- SiGe (space group R3̄m, No. 166), V_Ge[0], 52-atom cell, Ge-rich: SevenNet-0 (machine-learned potential) E_f 2.2 eV
- Cd₆SSe₅ (space group Cm, No. 8), V_Cd[0] (site 5 of 6), 24-atom cell, from the pure elements: PBE+D3(BJ) (remark: doubtful: it includes the strain energy of another functional's geometry) E_f 3.6 eV
- Al2SeS (space group P63mc), sheet, 3 layers: r2SCAN+D4 electron affinity 4.1 eV
- CrW₄ (space group R3̄m, No. 166), (0001) face, 9.0 Å film: r2SCAN+rVV10 workfunction 4.3 eV
- Sn₄S₅Te₃, 2D sheet: DFT (PBE) density of electronic states g(E) within roughly 0.4 eV on either side of the Fermi level 0.194 states/eV per atom
- Ti₃TaSi₄ (space group Pmmm, No. 47): DFT (PBE) density of electronic states g(E) within roughly 0.4 eV on either side of the Fermi level 0.607 states/eV per atom
- SnAgAu₂ (space group P6̄m2, No. 187), (112̄0) face, 8.4 Å film: DFT (PBEsol) density of electronic states g(E) within roughly 0.2 eV on either side of the Fermi level 0.258 states/eV per atom
- CoFe₂Mn (space group Imma, No. 74): MACE-MPA-0 (machine-learned potential) volume per atom 12 Å³ per atom
- ZrS₂, S_Zr[0] in a sheet, 36-atom cell: HSE06 hybrid DFT (remark: doubtful) electron affinity 4.8 eV
- hexagonal Laves phase Cr₂Ta: DFT (PBEsol) volume per atom 13 Å³ per atom [experiment: volume = 14.11 Å³/atom (diffraction)]
- NbTa₂Si₆ (space group C222, No. 21), (001) face, 19.8 Å film: MACE-MPA-0 (machine-learned potential) surface formation energy 1.9 J m-2
- wurtzite InAs (space group P6₃mc, No. 186), (101̄0) face, 7.6 Å film: DFT (PBE) average nearest-neighbor distance ⟨d_NN⟩ 2.635 Å, slab thickness d between the centres of the outermost atoms 5.691 Å, minimum atomic pair distance r_min 2.596 Å